## BiNa2LaS4 in P-1, uniaxial strain ε = -1% along [001]
r2SCAN meta-GGA results
volume: 24.5 Å³ per atom

## Al3RuW2 in R-3m
DFT (PBEsol) results
volume: 14.3 Å³ per atom

## MoNb2Te6 in C2/m, biaxially strained by +1% in the (100) plane
rev-vdW-DF2 results
volume: 26.8 Å³ per atom

## PtTiZr2Se8 in P2/m, at 2 GPa
r²SCAN+rVV10 results
volume: 22.6 Å³ per atom

## CuTlF3 in Pm-3m
DFT (PBEsol) results
remark: doubtful
volume: 13.5 Å³ per atom

## CrVB2 in C2/m
r2SCAN meta-GGA results
volume: 8.6 Å³ per atom

## In5MnLa in P4/mmm, biaxially strained by +1% in the (100) plane
PET-OMat-S (machine-learned potential) results
volume: 25.7 Å³ per atom

## ordered In0.4Al0.6P in R3m, biaxially strained by +0.75% in the (10-10) plane
DFT (PBEsol) results
volume: 22.6 Å³ per atom

## La2Cu2ZnCd in P-3m1
r2SCAN meta-GGA results
volume: 22.8 Å³ per atom

## Ga2S2Te in I41md, uniaxial strain ε = -0.5% along [100]
HSE06 hybrid DFT results
remark: doubtful: the cell may not be fully relaxed
volume: 26.1 Å³ per atom

## SnBa3S4 in P4/mmm
BEEF-vdW results
volume: 31.9 Å³ per atom

## In3PAs2 in Imm2, -0.8% biaxial strain in the (001) plane
DFT (PBEsol) results
volume: 27.1 Å³ per atom

## Zn3S2Se in R3m
r2SCAN meta-GGA results
volume: 20.6 Å³ per atom

## Sn3ZrLu4O14 in R-3m
MACE-MPA-0 (machine-learned potential) results
volume: 12.7 Å³ per atom

## Pt5Cr in P4/mmm
PET-OMat-S (machine-learned potential) results
volume: 14.9 Å³ per atom

## PtNi8 in I4/mmm, no spin
DFT (PBEsol) results
volume: 10.9 Å³ per atom

## CuPtBa2 in P21/m
PET-OMAD-S (machine-learned potential) results
volume: 29.0 Å³ per atom

## Bi4Ba5 in Cmce, at 1 GPa
CHGNet 0.3.0 (machine-learned potential) results
volume: 43.1 Å³ per atom

## CrTi6Sb2 in Amm2, at 9 GPa
PET-OMAD-S (machine-learned potential) results
volume: 16.0 Å³ per atom

## VNbLu2O8 in C2, at 3 GPa
PET-MAD-S 1.6 (machine-learned potential) results
volume: 11.4 Å³ per atom

## CoW in Pmma
HSE06 hybrid DFT results
volume: 12.7 Å³ per atom

## Ag2CaSe4 in I41/a, at 1 GPa
BLYP results
volume: 26.6 Å³ per atom

## La2AsPO8 in I-4
PET-OMAD-S (machine-learned potential) results
remark: doubtful: the cells may differ in a second way, such as a distortion that only some of them made, so their differences needn't come from the stated change
volume: 13.2 Å³ per atom

## Pt5Co6Ti in Cmmm
DFT (PBEsol) results
volume: 12.8 Å³ per atom

## C2H12F6N2Si in C2/c
r²SCAN+rVV10 results
volume: 8.8 Å³ per atom

## Ag5PO4F2 in Amm2, uniaxial strain ε = -3% along [100]
SOGGA results
volume: 13.3 Å³ per atom

## C24H12F6 in P-1
rVV10 results
volume: 10.2 Å³ per atom
experiment: volume = 11.04 Å³/atom (293 K, diffraction)

## WLi4O5 in I4
HSE06 hybrid DFT results
volume: 8.9 Å³ per atom

## Mg2Ge3ZnO6 in Pm
rev-vdW-DF2 results
volume: 13.4 Å³ per atom

## MoTaCr2C4 in Pmm2, 44% unlike-species pairs, Pmm2 ordering
r2SCAN meta-GGA results
volume: 9.7 Å³ per atom

## GaMgSiN3 in Cc, biaxially strained by +2% in the (001) plane
HSE06 hybrid DFT results
volume: 11.1 Å³ per atom

## YSi2 in P6/mmm, +2% uniaxial strain along [0001]
SevenNet-l3i5 (machine-learned potential) results
volume: 19.5 Å³ per atom
experiment: unstrained YSi2 (P6/mmm): volume = 17.71 Å³/atom (diffraction)